Calculated properties

Cd2Mg2S3Se (Pmm2), at 2 GPa by r²SCAN → calculated lowest direct band-gap energy E_dir 2.414 eV
KAlS3 (Cmc21) by PBE0-1/3 → calculated lowest direct band-gap energy E_dir 2.088 eV
α-silicon nitride, +4.5% biaxial strain in the (11-20) plane by r2SCAN+D3(BJ) → calculated lowest direct band-gap energy E_dir 4.982 eV; vs measured: unstrained Si3N4 (P31c): optical gap 5.6 eV (powder, diffuse reflectance edge)
double perovskite tricalcium tungstate, +2.4% biaxial strain in the (100) plane, other dimensions held by LDA → calculated lowest direct band-gap energy E_dir 3.297 eV
Mg2CdTe3 (Cmc21) by SOGGA11-X → calculated lowest direct band-gap energy E_dir 4.311 eV
KO2Cl (C2/c) by DD-r2SCANH → calculated lowest direct band-gap energy E_dir 7.634 eV
ZrSe2 (P63mc) by HSE06 → calculated lowest direct band-gap energy E_dir 1.823 eV; vs measured: ZrSe2 (P-3m1): smallest direct gap 1.61 eV
CsGaS2 (R-3m) by TASK → calculated lowest direct band-gap energy E_dir 2.925 eV
MgZnO2 (P-4m2), +2% uniaxial strain along [001] by WC → calculated lowest direct band-gap energy E_dir 1.877 eV; vs measured: MgZnO2 (alloy, P63mc): band gap 4.5 eV (film)
double perovskite LiLa2NbO6, +1.5% shear strain between [001] and [010] by r²SCAN → calculated lowest direct band-gap energy E_dir 4.030 eV
TlCdRhCl6 (P312), -0.5% biaxial strain in the (10-10) plane by HSE06 → calculated lowest direct band-gap energy E_dir 3.400 eV, strain energy per atom 0.130 meV atom⁻¹, avg. in-plane stress (+ = tension) -0.143 GPa
ordered Sn0.125Ge0.625Si0.25 (Amm2) by HISS → calculated lowest direct band-gap energy E_dir 0.679 eV